{"compound": "trigonal CdCsF6Sc", "space_group": "P312, trigonal", "method": "DFT (LDA)", "cell volume per atom [Å³ per atom]": 18.1}
{"compound": "rhombohedral ordered Zr0.5Ti0.5PdSi", "space_group": "R3m, rhombohedral", "system": "biaxially strained by +0.8% in the (11-20) plane", "method": "r2SCAN+rVV10", "cell volume per atom [Å³ per atom]": 17.8}
{"compound": "monoclinic Bi2O4Sr", "space_group": "C2/m, monoclinic", "method": "PET-OMAD-S+D3(BJ) (machine-learned potential)", "cell volume per atom [Å³ per atom]": 16.5}
{"compound": "cubic AgBaBiSr", "space_group": "F-43m, cubic", "system": "biaxially strained by -1% in the (111) plane", "method": "hybrid DFT (HSE06)", "cell volume per atom [Å³ per atom]": 34.9}
{"compound": "cubic AgBC4P4", "space_group": "P-43m, cubic", "method": "DFT-PBEsol", "cell volume per atom [Å³ per atom]": 26.7}
{"compound": "NiAs-type CrTe", "method": "MACE-MPA-0 (machine-learned potential)", "cell volume per atom [Å³ per atom]": 23.3, "lab value": "volume = 21.31 Å³/atom (diffraction)"}
{"compound": "C8H6P2O2Te4", "space_group": "P-1", "system": "at 1.5 GPa", "method": "HSE06+D3(BJ)", "cell volume per atom [Å³ per atom]": 13.9}
{"compound": "cubic AlNiTi6", "space_group": "Pm-3, cubic", "method": "DFT-PBEsol", "cell volume per atom [Å³ per atom]": 15.3}
{"compound": "monoclinic ordered PdNiSn0.5Ge0.5", "space_group": "C2/m, monoclinic", "method": "DFT (r2SCAN)", "cell volume per atom [Å³ per atom]": 14.7}
{"compound": "rhombohedral BaO8Se2Tl2", "space_group": "R-3m, rhombohedral", "method": "SevenNet-0 (machine-learned potential)", "cell volume per atom [Å³ per atom]": 18.5}
{"compound": "trigonal MgPd2Si2Sr", "space_group": "P-3m1, trigonal", "method": "DFT (r2SCAN)", "cell volume per atom [Å³ per atom]": 19.4}
{"compound": "orthorhombic CdO2Sn", "space_group": "Pmn2_1, orthorhombic", "system": "+0.75% axial strain in the [010] direction", "method": "rev-vdW-DF2", "cell volume per atom [Å³ per atom]": 15.9}